Ti2Sn3S6Se4 (C2/m), sheet, 1 layer by HSE06+D3(BJ) => computed Eg 0.00 eV
InAl3PAs3 (11-20) (R3m), 4.1 Å thick film by DFT (r2SCAN) => computed Eg 2.29 eV
NaAlH4 (I41/a), (101) surface, 13.5 Å film by GW (G0W0 from PBEsol) (remark: doubtful) => computed Eg 7.11 eV
Mg4Pt3 (R-3m), (0001) surface, 14.1 Å film by hybrid DFT (HSE06) => computed Eg 0.00 eV
Cu2Ge (P4/nmm), (100) surface, 9.2 Å film by HISS => computed Eg 0.00 eV
intermetallic LaPd4Hg (F-43m) by PBEsol+SOC => computed Eg 0.00 eV
lithium indium gallium sulfide (Li2InGaS4) (I-4) by HSEsol => computed Eg 3.71 eV
IrO3 (R-3c), (11-20) surface, 7.2 Å film by DFT-PBEsol => computed Eg 0.00 eV
CsPtF6 (R-3m), (11-20) surface, 4.0 Å film by hybrid DFT (HSE06) => computed Eg 0.00 eV
intermetallic CaNi2Ga (10-10) (P6_3/mmc), 7.1 Å thick film by DFT (r2SCAN) => computed Eg 0.00 eV
RuGeSi (P4/nmm) by HISS+SOC => computed Eg 0.00 eV
Sc4PdNi3 (R-3m), (10-10) surface, 6.5 Å film by HSEsol => computed Eg 0.00 eV
strontium palladium silicide (SrPdSi3) (I4mm), (100)-oriented surface, 4.3 Å thick film by DFT (r2SCAN) => computed Eg 0.00 eV
La8Pd2Se2SO3 (C2/m) by DFT-PBEsol => computed Eg 0.00 eV
intermetallic TiTa8 (100) (I4/mmm), 19.6 Å thick film by hybrid DFT (HSE06) => computed Eg 0.00 eV
lanthanum cobalt aluminum silicide (La3CoAl3Si2), slab cut parallel to the (10-10) plane, around 12 Å in thickness, indices relative to the ordered structure's axes, outermost La exchanged for Sc by DFT (r2SCAN) => computed Eg 0.00 eV
SFRO (100) (I4/m), 8.3 Å thick film by hybrid DFT (HSE06) (remark: doubtful) => computed Eg 1.08 eV
magnesium lead sulfide (Mg2PbS3) (P-3m1), (11-20)-oriented surface, 5.7 Å thick film by HLE17 => computed Eg 0.83 eV
C40 chromium disilicide (0001), 10.5 Å thick film by hybrid DFT (HSE06) => computed Eg 0.31 eV [measured: bulk CrSi2 (P6222): band gap = 0.3 eV (approximate value)]
BaSiF6 (R-3m), (11-20) surface, 3.6 Å film by HSEsol+SOC => computed Eg 8.49 eV
lanthanum rhodium phosphide (LaRhP) (I4_1md), (110)-oriented surface, 5.8 Å thick film by HSEsol+SOC => computed Eg 0.00 eV [measured: bulk LaRhP (I41md): band gap = 0 eV (a metal, no gap)]
indium manganese gallium fluoride (InMnGaF6) (P312) by PBEsol+DMFT => computed Eg 4.16 eV
calcium niobium nitride (Ca2NbN3) (C2/c), (001)-oriented surface, 10.5 Å thick film by DFT (r2SCAN) => computed Eg 2.01 eV
SrAg2GeS4 (I222) by DFT (r2SCAN) => computed Eg 0.85 eV [measured: SrAg2GeS4 (tetragonal Ag2BaGeS4 type, I-42m): band gap = 1.73 eV (powder, diffuse reflectance)]
intermetallic CoPtPdNi (100) (I-4m2), 7.5 Å thick film by hybrid DFT (HSE06) => computed Eg 0.00 eV
Y2InN (Cmcm), (110) surface, 10.3 Å film by HISS => computed Eg 0.00 eV
Ag2AlBS4 (C2) by DFT (r2SCAN) => computed Eg 2.55 eV
intermetallic AuIn8 (101) (I4/mmm), 8.2 Å thick film by HISS => computed Eg 0.00 eV
sodium lithium beryllium antimonide (Na3LiBe4Sb4) (I4mm) by DD-RSH-CAM => computed Eg 1.13 eV
RhPtPd4 (C2/m), (001) surface, 8.4 Å film by hybrid DFT (HSE06) => computed Eg 0.00 eV
Li2YO6I (11-20) (R-3), 5.1 Å thick film by hybrid DFT (HSE06) => computed Eg 2.98 eV
zirconium palladium hydride (Zr2PdH2) (I4/mmm) by hybrid DFT (HSE06) => computed Eg 0.00 eV